Computed values

At the HSE06 level, rhombohedral scandium indium yttrium nitride (Sc₂InYN₄) (space group No. 166) shows a calculated band gap of 1.72 eV.
At the SevenNet-0 (machine-learned potential) level, monoclinic Sc₂B₂O₄SeS (space group No. 8) (remark: without LO-TO splitting) shows a highest Γ-point phonon frequency of 1459 1/cm.
At the PBEsol level, orthorhombic Si₅C₃ (space group No. 38) (at a pressure of 4 GPa) shows an atomic volume of 11.8 Å³/atom.
According to r²SCAN, Mg3InGe8 (space group R-3m) has a ρ_calc of 4.942 g/cc, a ⟨dNN⟩ of 2.646 Å, a unit cell dimension a of 7.843 Å, a c lattice constant of 14.55 Å and a ⟨d⟩ from the In site to its 8 NNs of 2.979 Å.
At the EAM (force field) level, cubic FeNi₇ intermetallic (space group No. 225) (using the FePd₇ cell parameters) (remark: without LO-TO splitting) shows a highest Γ-point phonon frequency of 150 1/cm.
According to r²SCAN, tetragonal NbZn₂Ga intermetallic (space group No. 123) (uniaxial [100] strain of -1.5%) (remark: without LO-TO splitting) has a highest Γ-point phonon frequency of 258 1/cm.
At the PET-OMAD-S+D3(BJ) (machine-learned potential) level, CuCN (space group P6mm) (remark: doubtful: it relaxed to a cell whose proportions differ from the given one's by over 8%) shows an E_form of 0.49 eV atom⁻¹. Experiment gives CuCN (phase not stated) a formation enthalpy of 96.2 kJ/mol (298 K).
According to PBEsol, hexagonal close-packed osmium has a shear modulus (VRH average) of 277.2 GPa, a VRH Young's modulus of 688.5 GPa, a c11 of 788.3 GPa, a c12 of 268.5 GPa, a c13 of 247.9 GPa and a c33 of 901.6 GPa. Experiment gives Os (P63/mmc) a shear modulus of 275.2 GPa (single crystal, Hill average of measured single-crystal constants), a Young's modulus of 675.2 GPa (single crystal, Hill average of measured single-crystal constants), a C11 of 749.5 GPa (single crystal, 300 K), a C12 of 229.9 GPa (single crystal, 300 K), a C13 of 217.8 GPa (single crystal, 300 K) and a C33 of 819.9 GPa (single crystal, 300 K).
According to MVS, AlNbO4 (space group Pnc2) (remark: doubtful) has an average electron effective mass of 3.12 mₑ.
At the PBEsol level, monoclinic zirconium tungsten tin sulfide (ZrWSn₂S₈) (space group No. 12) shows an E_form of -0.70 eV atom⁻¹.
According to r2SCAN+rVV10, trigonal ordered TiMoS₀.₅Se₃.₅ (space group No. 156) (remark: without LO-TO splitting) has a highest Γ-point phonon frequency of 415 1/cm.
According to r²SCAN, Sr2CuZn (space group Amm2) has an electrical resistivity at 300 K of 20.8 uOhm cm.
At the optB88-vdW level, orthorhombic WMo₂Pt intermetallic (space group No. 40) (using the TiMo₂Pt cell parameters) shows a DOS within ~0.2 eV of EF of 0.912 states/eV per atom.
At the rev-vdW-DF2 level, hexagonal niobium zinc tin carbide (Nb₄ZnSnC₂) (space group No. 187) shows a DOS within ~0.2 eV of EF of 0.493 states/eV per atom.
According to HSE06, hexagonal titanium gold carbide (Ti₂AuC) (space group No. 194) has an atomic volume of 13.7 Å³/atom.
According to r²SCAN, cubic TaCoSn intermetallic (space group No. 216) (using the VCoSn cell parameters) has a net spin moment of 0.00 μ_B/atom.
At the HSE06 level, CoB (space group Pnma) shows a lowest zone-center optical phonon frequency (negative if imaginary) of 197.0 1/cm.
According to PBEsol, orthorhombic BaLaCuS₂Se (space group No. 63) has an average electron effective mass of 0.78 mₑ.
According to r²SCAN, IrSbAs (space group P21/c) has a shear modulus (VRH average) of 97.86 GPa, a VRH Young's modulus of 241.3 GPa, a ν (Hill average) of 0.233, a polycrystalline longitudinal sound velocity of 5.101 km/s and a polycrystalline transverse sound velocity of 3.010 km/s.
At the HSE06 level, tetragonal yttrium disilicide (under uniaxial strain of +3% in the [100] direction, other dimensions fixed) shows a calculated band gap of 0.00 eV. Measurements on unstrained YSi2 (phase not stated) find a band gap of 0 eV (metallic, no gap).
At the r²SCAN level, cubic K₂NbSbO₆ (space group No. 225) shows a ρ_calc of 5.127 g/cc, a ⟨dNN⟩ of 2.154 Å, a unit cell dimension a of 7.957 Å and a ⟨d⟩ from the Sb site to its 6 NNs of 1.990 Å.
According to r²SCAN, orthorhombic silver palladium oxide (AgPdO₂) (space group No. 47) has an atomic volume of 13.6 Å³/atom.
According to SOGGA11, monoclinic ordered Y₃Zn₂Al₀.₅Ga₀.₅ (space group No. 12) has an E_form of -0.46 eV atom⁻¹.
At the r2SCAN+D3(BJ) level, triclinic cupric selenite (space group No. 2) (remark: not the ground state) shows a highest spin moment of any atom of 0.668 μB. Experiment gives CuSeO3 (P21/c) an ordered moment of 0.73 μB (for Cu, the larger of two copper sites' moments, at 1.5 K, by neutron diffraction, on a powder and a single crystal).